Computed values

r2SCAN meta-GGA predicts that Nb4AlTe8 (F-43m, no. 216) (remark: doubtful) has a density of states within about 0.4 eV of the Fermi level of 0.509 states/eV per atom.
GGA-PBE predicts that tetragonal zircon BiVO4 (I41/amd, no. 141) (+2.4% (001) biaxial strain, out-of-plane dimension fixed) has an energy relative to the unstrained cell of 9.540 meV/atom and a mean in-plane stress, positive in tension of 4.175 GPa.
PBE+U predicts that CsMn2P6O18 (P-1, no. 2) has a largest spin moment on one atom of 4.640 μB.
MACE-MPA-0 (machine-learned potential) gives Ba2ZrSnO6 (P4/mmm, no. 123) a volume of 15 Å³ per atom.
PET-OMAD-S (machine-learned potential) gives AlC (P63/mmc) (remark: without LO-TO splitting) a top optical phonon of 659 cm⁻¹.
r2SCAN meta-GGA predicts that triple perovskite Ba3NiNb2O9 has a net moment of 0.1 μB per atom. Experimentally, Ba3NiNb2O9 (P-3m1) has a saturation moment per atom of 0.1467 μB (polycrystal, in a saturating field, 1.4 K, high-field DC magnetization).
GW (G0W0@PBE) gives cubic BaSnO3 a calculated band gap of 2.2 eV. Experiment gives BaSnO3 (Pm-3m) a band gap of 3.1 eV (perovskite).
r2SCAN+D3(BJ) gives Ga2AlPAs2 (I-4m2, no. 119) (-3.6% biaxial strain parallel to (100)) a volume of 21 Å³ per atom.
GW (G0W0@PBE) gives wurtzite ZnS a calculated smallest direct gap of 3.400 eV. In experiments on it, the band gap is 3.91 eV (2H, 2 K, gap at Gamma).
GGA-PBE gives MgZn2O3 (C2, no. 5) a calculated smallest direct gap of 1.552 eV. Experiment gives MgZn2O3 (alloy, P63mc) a band gap of 3.99 eV (film, optical transmission).
r2SCAN meta-GGA gives GaAl2PAs2 (Cm) (-2.25% biaxial strain in the (001) plane, other dimensions held) a hole mass (harmonic mean over directions) of 0.269 m_e.
HSE06 hybrid DFT predicts that SnGeTiSiO8 (Imm2, no. 44) (at the lattice parameters of SnGeHfSiO8) has a calculated band gap of 3.4 eV.
SevenNet-0 (machine-learned potential) gives Ga4AlP5 (Cm, no. 8) (+1% biaxial strain parallel to (001)) an energy relative to the unstrained cell of 1.358 meV/atom and a mean in-plane stress, positive in tension of 1.065 GPa.
r2SCAN+D3(BJ) predicts that GaB3N3P (P3m1, no. 156) has a hole mass (harmonic mean over directions) of 0.556 m_e.
CHGNet 0.3.0+D3(BJ) (machine-learned potential) gives W3MoS8 (P-6m2) (+2.25% biaxial strain in the (0001) plane) an energy relative to the unstrained cell of 12.00 meV/atom and a mean in-plane stress, positive in tension of 4.611 GPa.
rev-vdW-DF2 gives Ge2Al2S5 (P-3m1) an energy of formation of -0.8 eV per atom.